DFT results

crystal  space group  case  functional  remark  result  experimental value
trigonal BeCd5S5Te  P3m1  -  MACE-MPA-0 (machine-learned potential)  -  shear modulus (Hill average) 11.11 GPa; Young's modulus (Hill average) 31.03 GPa; elastic constant C11 57.82 GPa; elastic constant C12 44.10 GPa; elastic constant C13 38.18 GPa; elastic constant C33 98.16 GPa  -
Hf2ZrCr3N6  P-62m  -  TPSS  doubtful: the average over energy may be far from the value at the Fermi level itself, and can even change the other way  density of states within about 0.4 eV of the Fermi level 0.669 states/eV per atom  -
hexagonal Y-Zn-Al compound YZnAl  P6_3/mmc  ε_biax = -3.6% in the (0001) plane  vdW-DF-cx  doubtful: the average over energy may be far from the value at the Fermi level itself, and can even change the other way  density of states within about 0.2 eV of the Fermi level 0.599 states/eV per atom  -
trigonal RaAs2O6  P-31m  under uniaxial strain of +2.4% in the [1-100] direction  hybrid DFT (HSE06)  -  volume 14 Å³/atom  -
rhombohedral Sc-Ag-Ni-Cd compound Sc4AgNi2Cd  R-3m  at the lattice parameters of Sc4AgNi2Zn  PET-OMat-S (machine-learned potential)  -  bulk modulus 104 GPa  -
HP2-silicon disulfide  P2_1/c  -  DFT (r2SCAN)  -  lattice constant a 7.379 Å; lattice constant b 7.517 Å; lattice constant c 15.05 Å; density 2.249 g/cm³; mean distance to the nearest neighbour 2.136 Å; β of the conventional cell 102.0 °  SiS2 (Ibam): density = 2020 kg/m³ (298 K)
tetragonal CeAu2P2 (cerium gold phosphide)  I4/mmm  -  DFT (r2SCAN)  -  density of states within about 0.2 eV of the Fermi level 0.828 states/eV per atom  -
cubic Pb2NbIrO6 (lead niobium iridium oxide)  Fm-3m  at the lattice parameters of Ba2NbIrO6  hybrid DFT (HSE06)  -  calculated smallest direct gap 2.121 eV  -
LiMgPdSn-type CoFeCrGe  -  -  DFT-PBEsol  -  lattice constant a 5.637 Å; density 8.878 g/cm³; mean distance to the nearest neighbour 2.441 Å; shortest distance from Co to its first shell of neighbours 2.441 Å; longest distance from Co to its first shell of neighbours 2.441 Å  a = 5.77 Å (295 K, X-ray diffraction)
tetragonal Co-Zn-Ga compound Co4ZnGa3  P4/mmm  -  PET-OMat-S (machine-learned potential)  -  volume 12 Å³/atom  -
Sc2OsPd  P4/mmm  -  DFT (r2SCAN)  -  density 9.402 g/cm³; mean distance to the nearest neighbour 2.787 Å; lattice constant a 3.260 Å; lattice constant c 6.426 Å; mean distance from the Pd site to its 14 nearest neighbours 3.022 Å  -
TiSi2-type titanium digermanide  -  -  DFT (r2SCAN)  -  volume 16 Å³/atom  volume = 15.97 Å³/atom (diffraction)
tetragonal Pd6SbTe2  I4mm  -  TM  -  density of states within about 0.2 eV of the Fermi level 0.531 states/eV per atom  -
KZn2F5  Immm  -  PET-MAD-S 1.6 (machine-learned potential)  -  lowest optical phonon at the zone centre (negative if imaginary) 16.26 cm⁻¹  -
rhombohedral BiOF (bismuth oxide fluoride)  R-3m  -  DD-r2SCANH  -  calculated smallest direct gap 4.932 eV  BiOF (P4/nmm): band gap = 3.64 eV (optical gap)
triclinic AgSb2Br12  P-1  ε_biax = +1.2% in the (001) plane  r2SCAN+D3(BJ)  -  longest distance from Br to its first shell of neighbours 2.753 Å; strain normal to the (001) plane -1.163 %  -